## LiHfSn in No. 194
DFT (r2SCAN) results
volume: 18.9 Å³ per atom

## CaPdF$_6$ in No. 148
r2SCAN+rVV10 results
volume: 13.6 Å³ per atom
experimental value: volume = 14.18 Å³/atom (diffraction)

## Na$_4$CaP$_2$ in No. 166
DFT (r2SCAN) results
volume: 22.4 Å³ per atom

## KMn$_2$O$_4$ in No. 12
DFT (PBE) results
volume: 13.4 Å³ per atom

## Cr$_3$AlC in No. 221
DFT (r2SCAN) results
volume: 12.3 Å³ per atom

## sodium fluoborate (NaBF$_4$) in No. 81
DFT (r2SCAN) results
volume: 11.9 Å³ per atom
experimental value: NaBF4 (Cmcm): volume = 12.11 Å³/atom (diffraction)

## Fe$_3$Co$_5$C in No. 160
DFT (r2SCAN) results
volume: 10.7 Å³ per atom

## Lu$_2$NiTiO$_6$ in No. 146
r2SCAN+U results
volume: 11.5 Å³ per atom

## WSe3 in Ama2
r2SCAN+rVV10 results
volume: 27.9 Å³ per atom

## Ca$_3$Ru$_6$Al$_2$Ge$_4$ in No. 139
DFT (r2SCAN) results
volume: 18.3 Å³ per atom

## Be$_6$Nb$_2$VN$_9$ in No. 8
DFT (r2SCAN) results
volume: 9.2 Å³ per atom

## SrMg2Rh2 in I4/mmm
DFT (r2SCAN) results
volume: 21.0 Å³ per atom

## Mn$_5$Fe$_2$S$_8$ in No. 6
DFT (r2SCAN) results
volume: 21.5 Å³ per atom

## BaCeN$_2$ in No. 194
DFT (PBE) results
volume: 18.6 Å³ per atom

## NbGa$_5$ in No. 123
DFT (PBE) results
volume: 17.4 Å³ per atom

## CaW$_2$O$_7$ in No. 36
DFT (r2SCAN) results
volume: 13.2 Å³ per atom

## Ni5HfO4(BO3)2 in Pnma
r2SCAN+U results
volume: 9.8 Å³ per atom
experimental value: volume = 9.78 Å³/atom (diffraction)

## bismuth copper oxytelluride (BiCuOTe) in No. 129
DFT (r2SCAN) results
volume: 19.5 Å³ per atom

## MnVO$_2$F$_4$ in No. 1
r2SCAN+U results
volume: 12.2 Å³ per atom

## Fe4N3 in R-3m
DFT (r2SCAN) results
volume: 10.8 Å³ per atom

## BaSi2S5 in P-421c
DFT (r2SCAN) results
volume: 31.8 Å³ per atom

## Mg$_7$Zr$_3$As$_4$Se$_6$ in No. 166
DFT-LDA results
volume: 19.6 Å³ per atom

## monoclinic Cu$_2$SiS$_3$ in No. 9
hybrid DFT (HSE06) results
volume: 17.8 Å³ per atom

## CsBaNbSe4 in P21
DFT (PBE) results
volume: 38.4 Å³ per atom